First-principles data

Compound, Space group, System, Theory, Remark, Result, observed
TaMnAl₂, No. 123, at the lattice parameters of VMnAl₂, DFT-HSE06, doubtful, K0 168 GPa, -
zirconium monotelluride, No. 187, "uniaxial ε_[11̄00] = +3%, ε⊥ = 0", DFT-PBEsol, -, avg. Fermi velocity vF 2.727 10⁵ m/s; energy relative to the unstrained structure 8.774 meV per atom; axial stress under uniaxial loading (tensile positive) 3.953 GPa, -
VNi₃, No. 194, -, WC, doubtful: it includes the strain energy of another functional's geometry, E_form -0.2 eV atom⁻¹, -
Rh₂Pd₃Pt₃, No. 21, -, HISS, -, DOS near EF (about ±0.2 eV) 0.920 states/eV per atom, -
barium platinate, No. 194, at the lattice parameters of BaNiO₃, DD-r²SCANH, -, theoretical direct band gap 2.400 eV, -
BaCoZnAl, No. 160, -, DFT-r2SCAN, -, E_form -0.1 eV atom⁻¹, -
K₂Zr₂O₅, No. 12, -, HSE06+BSE, -, electron–hole binding energy of the lowest direct excitonic state 1.055 eV; reflectivity R(λ = 589 nm) 8.615 %; index of refraction n for 589 nm light 1.831, -
yttrium fluoride, No. 194, -, PBE0-1/3, -, theoretical direct band gap 11.82 eV, -
CaAg₂CuF₈, No. 82, -, DFT (LDA), -, DOS near EF (about ±0.4 eV) 0.493 states/eV per atom; largest local magnetic moment (spin contribution) 0.000 μ_B, -
hafnium silicate, No. 216, uniaxial [110] strain of -1.2%, DFT-PBEsol, -, V/N 23 A^3/atom, unstrained HfSiO4 (I41/amd): volume 10.73 Å³/atom (diffraction)
Ti₄VIn₃, No. 139, -, SG4, -, DOS near EF (about ±0.2 eV) 0.621 states/eV per atom, -
distorted-rutile niobium dioxide, No. 88, -, PET-OMat-S (machine-learned potential), -, K0 218 GPa, "bulk modulus 236 GPa (distorted rutile (alpha), single crystal, ultrasonic measurements)"
Mn₅Ga₆, No. 71, -, DFT-HSE06, doubtful: it relaxed to a cell whose proportions differ from the given one's by over 8%, DOS near EF (about ±0.4 eV) 0.348 states/eV per atom; spin polarization near EF -22.10 %; largest local magnetic moment (spin contribution) 4.197 μ_B, -
CdHgSi2P4, I-4, on the lattice of MgHgSi2P4, DFT-r2SCAN, -, mh* (harmonic average over directions) 0.278 m_0, -
In₂Sc₃AlN₆, No. 6, -, DFT-r2SCAN, -, V/N 11 A^3/atom, -
In₇P₃As₃Sb, No. 44, "+3.38% shear, axes [100] and [001]", GW (G0W0 from r²SCAN), -, theoretical energy gap 0.4 eV, -
Ir₃PtPd₃Al, No. 15, -, DFT-PBEsol, -, V/N 14 A^3/atom, -
Pt2CuAl4, I4/mmm, -, PET-OMat-S (machine-learned potential), -, lowest ω_opt(Γ) (< 0 if imaginary) 48.85 cm^-1, -
B2 titanium aluminide, -, -, DFT-PBEsol, -, mass density 3.953 g/cc; avg. NN distance rNN 2.733 Å; unit-cell edge length a 3.156 Å; ⟨d⟩ from the Al site to its 8 NNs 2.733 Å, TiAl (P4/mmm): density 3.8 g/cm³
SnGePb₄, No. 8, "uniaxial ε_[010] = -3%, ε⊥ = 0", DFT-r2SCAN, -, theoretical energy gap 0.0 eV, -
In₃Ga₂AlP₆, No. 6, "+6.75% shear, axes [010] and [100]", DFT-r2SCAN, -, theoretical energy gap 1.3 eV, -
W₃Ir₂Ni, No. 123, -, DFT-PBEsol, -, V/N 14 A^3/atom, -
SrO₆Br₂, No. 15, -, PBE0, -, V/N 17 A^3/atom, -
Ba₃SrPb₂O₆, No. 164, -, DFT-r2SCAN, doubtful, mh* (harmonic average over directions) 7.062 m_0, -